Crystal  Space group  Case  Functional  Result  experiment
LaYB6C6  R3m  -  PBEsol  lattice parameter along the a axis 6.132 angstrom; cell parameter along the c axis 12.47 angstrom; crystallographic density Dx 4.476 g/cm^3; average nearest-neighbor distance 1.665 angstrom  -
TiZr2TaSi4  Pmm2  -  PBE  lattice parameter along the a axis 3.755 angstrom; b-axis length 7.602 angstrom; cell parameter along the c axis 4.673 angstrom; crystallographic density Dx 6.519 g/cm^3; average nearest-neighbor distance 2.638 angstrom  -
rutile tin dioxide  P42/mnm  under biaxial strain of -1% in the (001) plane  PBEsol  lattice parameter along the a axis 4.714 angstrom; cell parameter along the c axis 3.230 angstrom; crystallographic density Dx 6.973 g/cm^3; average nearest-neighbor distance 2.043 angstrom; minimum distance from O to its nearest neighbors 2.043 angstrom; first-shell O bond distance (max.) 2.067 angstrom  unstrained SnO2 (P42/mnm): a = 4.74, c = 3.187 Å (powder, room-temperature XRD); unstrained SnO2 (tetragonal, P42/mnm): density 6.85 g/cm³ (298 K)
B1 lanthanum arsenide  -  -  PBE  lattice parameter along the a axis 6.192 angstrom; crystallographic density Dx 5.981 g/cm^3; average nearest-neighbor distance 3.096 angstrom; minimum nearest-neighbour distance for La 3.096 angstrom  a = 6.14 Å (rock salt)
Y3GaO6  Cmc21  +1% uniaxial strain along [001]  PBEsol  lattice parameter along the a axis 8.769 angstrom; b-axis length 11.00 angstrom; cell parameter along the c axis 5.433 angstrom; crystallographic density Dx 5.482 g/cm^3; average nearest-neighbor distance 2.033 angstrom; minimum distance from Ga to its nearest neighbors 1.844 angstrom  Y3GaO6 (Cmc21): a = 8.843, b = 11.098, c = 5.398 Å (powder, 295 K, X-ray diffraction, on the paper's own axes)
BaFe2Al9  P6/mmm  under biaxial strain of -1.5% in the (0001) plane  PBE  lattice parameter along the a axis 7.884 angstrom; cell parameter along the c axis 3.985 angstrom; crystallographic density Dx 3.807 g/cm^3; average nearest-neighbor distance 2.524 angstrom; minimum distance from Fe to its nearest neighbors 2.276 angstrom; first-shell Fe bond distance (max.) 2.557 angstrom  unstrained BaFe2Al9 (P6/mmm): density 3.64 g/cm³ (single crystal, measured density); unstrained BaFe2Al9 (P6/mmm): a = 8.013, c = 3.934 Å (single crystal, 295 K, single-crystal XRD)
AuGa4  Ccce  -  PBEsol  lattice parameter along the a axis 5.532 angstrom; b-axis length 11.68 angstrom; cell parameter along the c axis 5.674 angstrom; crystallographic density Dx 8.620 g/cm^3; average nearest-neighbor distance 2.625 angstrom  -
Ni5Ge3  C2/c  -  PBEsol  lattice parameter along the a axis 10.70 angstrom; b-axis length 6.658 angstrom; cell parameter along the c axis 6.288 angstrom; crystallographic density Dx 8.838 g/cm^3; average nearest-neighbor distance 2.361 angstrom; lattice parameter β (conventional cell) 120.9 deg  -
LiBiCrO4  P4322  -  PBE+U  lattice parameter along the a axis 6.497 angstrom; cell parameter along the c axis 8.693 angstrom  -
ordered Hf0.5Zr0.5O2  P21/m  -  PBEsol  lattice parameter along the a axis 6.286 angstrom; b-axis length 3.576 angstrom; cell parameter along the c axis 6.288 angstrom; crystallographic density Dx 8.380 g/cm^3; average nearest-neighbor distance 2.066 angstrom; lattice parameter β (conventional cell) 110.7 deg  -
HfNiGeSi  Pm  under biaxial strain of +2.4% in the (001) plane  PBE  lattice parameter along the a axis 6.275 angstrom; b-axis length 3.141 angstrom; cell parameter along the c axis 6.580 angstrom; crystallographic density Dx 8.652 g/cm^3; average nearest-neighbor distance 2.477 angstrom; minimum distance from Si to its nearest neighbors 2.334 angstrom  -
EuY2Ni  Pnma  -  PBE+U  lattice parameter along the a axis 7.102 angstrom; b-axis length 9.785 angstrom; cell parameter along the c axis 6.510 angstrom  -
V5Mn2B7  Cmmm  -  PBE  lattice parameter along the a axis 7.563 angstrom; b-axis length 12.44 angstrom; cell parameter along the c axis 2.956 angstrom  -
tetragonal zirconia  -  -  PBEsol  lattice parameter along the a axis 3.587 angstrom; cell parameter along the c axis 5.176 angstrom; crystallographic density Dx 6.145 g/cm^3; average nearest-neighbor distance 2.077 angstrom  a = 5.11 Å (tetragonal, face-centred fluorite-type cell), density 6.1 g/cm³ (tetragonal)
Mn2CoNiSb2  R3m  -  PBEsol  lattice parameter along the a axis 4.073 angstrom; cell parameter along the c axis 20.03 angstrom; crystallographic density Dx 8.154 g/cm^3; average nearest-neighbor distance 2.486 angstrom; minimum distance from Sb to its nearest neighbors 2.481 angstrom; first-shell Sb bond distance (max.) 2.519 angstrom  -
Gd5Cd2Sb6  Pbam  -  PBE+U  lattice parameter along the a axis 11.57 angstrom; b-axis length 14.92 angstrom; cell parameter along the c axis 4.398 angstrom  -